compound & space group & system & theory & K$_0$ [GPa] & experimental value \\
\hline
stishovite (O$_2$Si) & P4$_2$/mnm & - & PBEsol & 294 & bulk modulus 309.9 GPa (rutile-type (stishovite), 300 K, X-ray diffraction in diamond anvil cell) \\
pyrite-type O$_2$Sn & Pa$\bar{3}$ & - & PET-OMat-S+D3(BJ) (machine-learned potential) & 200 & bulk modulus 246 GPa (powder, multi-anvil X-ray diffraction) \\
orthorhombic GeO$_4$Ti & Cmmm & - & PBE & 211 & - \\
rhombohedral CdO$_3$Sn & R32 & - & PBEsol & 153 & CdO3Sn (phase not stated): bulk modulus 185 GPa \\
tetragonal Mn$_6$N$_2$NiPt & P4/mmm & - & PET-OMat-S (machine-learned potential) & 80 & - \\
Sc2O3 & Pbcn & - & MACE-MPA-0 (machine-learned potential) & 171 & Sc2O3 (Ia-3): bulk modulus 198 GPa (single crystal, equation of state) \\
LiMg2Hg & Fm-3m & - & vdW-DF-C09 & 59 & - \\
orthorhombic BaO$_6$PbSnTi & Ama2 & - & SevenNet-l3i5 (machine-learned potential) & 49 & - \\
orthorhombic Co$_2$Fe$_2$MnNi$_7$ & Pmmm & - & MEAM (force field) & 188 & - \\
orthorhombic AsPSnZn & Pmm2 & - & PET-OMat-S (machine-learned potential) & 59 & - \\
rock-salt InN & Fm$\bar{3}$m & on the lattice of ScN & optB86b-vdW & 292 & InN (rock-salt, Fm-3m): bulk modulus 163 GPa (high-pressure phase, zero-pressure value, energy-dispersive XRD) \\
tetragonal As$_2$HfLi$_5$N & P4/mmm & - & MACE-MPA-0 (machine-learned potential) & 74 & - \\
WZ InP & - & - & PBE & 60 & InP (F-43m): bulk modulus 71 GPa (from measured elastic constants) \\
orthorhombic ordered Sn$_{0.4}$Si$_{0.1}$Ge$_{0.5}$ & Imm2 & - & MACE-MPA-0 (machine-learned potential) & 53 & - \\
orthorhombic O$_4$SiZr & Cmmm & - & rigid-ion Morse (force field) & 286 & O4SiZr (I41/amd): bulk modulus 224.5 GPa (single crystal, isothermal) \\
monoclinic In$_4$N$_6$SnZn & Cm & - & SevenNet-0 (machine-learned potential) & 120 & - \\
Ga2Al2AsSb3 & R3m & - & MACE-MPA-0 (machine-learned potential) & 52 & - \\
cubic CTa & F$\bar{4}$3m & - & optB88-vdW & 226 & CTa (Fm-3m): bulk modulus 330 GPa \\
zinc-blende GeC & F-43m & - & PET-MAD-S 1.6+D3(BJ) (machine-learned potential) & 184 & - \\
In2PSb & R3m & - & PBEsol & 51 & - \\
rhombohedral ordered Sn$_{0.5}$Si$_{0.5}$C & R3m & - & PBEsol+D3 & 167 & - \\
B1 NSc & - & - & PBEsol & 214 & bulk modulus 221 GPa (powder, synchrotron XRD in a diamond anvil cell to 53.9 GPa) \\
rhombohedral AlCu$_2$Ni$_2$ & R$\bar{3}$m & - & PET-OMat-S (machine-learned potential) & 149 & - \\
SnGeSeTe & Pmm2 & - & PBEsol & 43 & - \\